DFT results

- Co₃Ni₂Si₁₀ [Immm, No. 71], -3% biaxial strain in the (001) plane: SevenNet-l3i5 (machine-learned potential) average volume per atom 12.6 Å³ per atom
- GeSi13 [R3m], -3% uniaxial strain along [1-100]: MACE-MPA-0 (machine-learned potential) average volume per atom 20.3 Å³ per atom
- pyrite-type CdSe₂: PET-MAD-S 1.6 (machine-learned potential) average volume per atom 24.8 Å³ per atom
- CCr₂N [R-3m, No. 166], spins alternating (11-20) planes: GGA-PBE average volume per atom 8.7 Å³ per atom
- Co₃Ge₂PtSi₂ [Pm, No. 6], -1% uniaxial strain along [001]: r²SCAN average volume per atom 13.0 Å³ per atom
- CMo₂N₂Nb [Pm, No. 6], -2.4% biaxial strain in the (001) plane: PET-MAD-S 1.6 (machine-learned potential) average volume per atom 10.9 Å³ per atom
- NiCO3 [R-3c]: PET-OMat-S (machine-learned potential) average volume per atom 9.3 Å³ per atom; vs expt.: volume = 9.05 Å³/atom (diffraction)
- Au₂CuInSn₄ [P2/m, No. 10], +1.5% uniaxial strain along [100]: MACE-MPA-0 (machine-learned potential) average volume per atom 24.5 Å³ per atom